Simulation summary

formula	space group	functional	result	experimental value
orthorhombic Lu3Cu3Ga8	Immm	r2SCAN meta-GGA	C44 78.2 GPa; C55 67.2 GPa; C66 58.9 GPa	-
trigonal LaYPd2As2	P-3m1	r2SCAN meta-GGA	interband imaginary permittivity ε″ at 0.5 eV 5.9; interband imaginary permittivity ε″ at 0.75 eV 2.5; interband imaginary permittivity ε″ at 1 eV 3.8; interband imaginary permittivity ε″ at 1.25 eV 12; interband imaginary permittivity ε″ at 1.5 eV 18; interband imaginary permittivity ε″ at 2 eV 22	-
monoclinic Rb2NaAl2(PO4)3	P2_1/c	r2SCAN meta-GGA	energy separation ΔE to the next valence band 0.00 eV	-
monoclinic Sc5Te6	C2/m	r2SCAN+rVV10	electron occupation of the 3d subshell per scandium atom 1.9; occupied Sc 3d band centre relative to EF -3.00 eV; electron occupation of the 5s subshell per tellurium atom 1.7; occupied Te 5s band centre relative to EF -12.37 eV; electron occupation of the 5p subshell per tellurium atom 4.7; occupied Te 5p band centre relative to EF -4.01 eV	-
Cu2CdB2O6	P21/c	r2SCAN+U	average Bader charge of Cu 1.23 e; average Bader charge of Cd 1.38 e; average Bader charge of B 2.41 e; average Bader charge of O -1.44 e	-
monoclinic Cu3MnO6	P2_1/c	r2SCAN+U	formation energy relative to the convex hull 152 meV atom⁻¹; mass per unit volume 5.88 g/cm^3	-
hexagonal Ag6AuBi	P-6m2	r2SCAN meta-GGA	unscreened Drude plasma energy 5.32 eV; minimum unscreened ħω_p over polarizations 5.09 eV; plasmonic quality factor −ε1/ε2 at 633 nm 1.3; total solar absorptance of an opaque surface 26 %; light transmittance τv of a 10 nm layer 28 %; width of the hyperbolic frequency range 0.00 eV	-
rhombohedral CsK2Ag3Sb2	R-3m	r2SCAN+rVV10	bulk modulus K 24 GPa	-
Ni3Bi2Se2	R-3m	r2SCAN meta-GGA	volume 19.0 Å³/atom	Ni3Bi2Se2 (C2/m): volume 19.37 Å³/atom (diffraction)
hexagonal BaPd6Sn4	P-6m2	r2SCAN meta-GGA	colour parameter L* 75; CIELAB a* 0.00; b* (CIELAB color) -1; chroma in the CIE L*a*b* colour space 1	-
rhombohedral CuSiAsS	R3m	r2SCAN meta-GGA	effective mass of electrons in the (001) plane 0.23 m_e; effective mass of electrons along the crystallographic c axis 0.48 m_e	-
monoclinic YGeF7	P2_1	r2SCAN meta-GGA	mass per unit volume 4.08 g/cm^3	-
orthorhombic Cu2Au2Si	Fmm2	r2SCAN meta-GGA	avg. Im ε_inter for λ from 800 to 2500 nm 27	-
monoclinic PdV2Se4S2	C2/m	r2SCAN+rVV10	C11 48.1 GPa; C12 11.9 GPa; C13 24.3 GPa; C22 139 GPa; C23 32.6 GPa; C33 149 GPa	-
monoclinic Ag2Cr2O7	C2/m	r2SCAN meta-GGA	electric field gradient Vzz at Ag 3.91 ×10²¹ V/m²; η of the EFG at Ag 0.40; electric field gradient Vzz at Cr 3.60 ×10²¹ V/m²; η of the EFG at Cr 0.02; magnitude of CQ(Cr) 13.0 MHz; max. NQR freq. (Cr) 6.52 MHz	-
Ca3PdGa3	C2/m	r2SCAN meta-GGA	optical dielectric constant (real part, 633 nm) -7.6; imaginary part of the relative permittivity at 633 nm 14	-